First-principles data

In3GaP2Sb2 (Cm, no. 8) by PET-MAD-S 1.6+D3(BJ) (machine-learned potential) => bulk modulus 55 GPa
Pr2O2S (P-3m1), +1% biaxial strain in the (11-20) plane by SevenNet-l3i5 (machine-learned potential) => volume 20 Å³/atom
YTiGe (P4/nmm, no. 129) by GAM => volume 21 Å³/atom [lab value: volume 20.85 Å³/atom (diffraction)]
Mo4CrMn3 (P4/mmm, no. 123) by PET-OMat-S (machine-learned potential) => elastic constant C44 75.63 GPa, Poisson's ratio (Hill average) 0.342, longitudinal speed of sound in a polycrystal 5.706 km/s, transverse speed of sound in a polycrystal 2.799 km/s, elastic Debye temperature 393.5 K
Pb2Y2ZnW2O12 (R-3, no. 148), ε_biax = +1% in the (0001) plane, all other strains zero by HSE06 hybrid DFT => calculated smallest direct gap 3.797 eV
V7Rh (Im-3m, no. 229) by HSE06 hybrid DFT => density of states within about 0.2 eV of the Fermi level 0.944 states/eV per atom, elastic constant C11 302.2 GPa, elastic constant C12 191.1 GPa, elastic constant C44 -79.54 GPa
YScO4 (Cm, no. 8), ε_biax = +1% in the (001) plane, all other strains zero by HSE06 hybrid DFT => mean distance to the nearest neighbour 1.923 Å, shortest distance from O to its first shell of neighbours 1.450 Å, longest distance from O to its first shell of neighbours 2.275 Å
RbPbBi (P63mc) by SevenNet-0 (machine-learned potential) => elastic constant C44 4.90 GPa, Poisson's ratio (Hill average) 0.354, longitudinal speed of sound in a polycrystal 1.554 km/s, transverse speed of sound in a polycrystal 0.739 km/s, elastic Debye temperature 69.39 K
NiCr2S4 (Fd-3m, no. 227) by PET-OMat-S (machine-learned potential) (remark: without LO-TO splitting) => highest zone-center phonon 367 cm-1
PtAuAg2 (R-3m, no. 166), +1.2% axial strain in the [0001] direction by EAM (force field) => volume 16 Å³/atom
Co4Ni (Immm) by r2SCAN meta-GGA => formation energy 0.0 eV/atom
MgLu2SiO6 (R-3) by r2SCAN meta-GGA => bulk modulus 167 GPa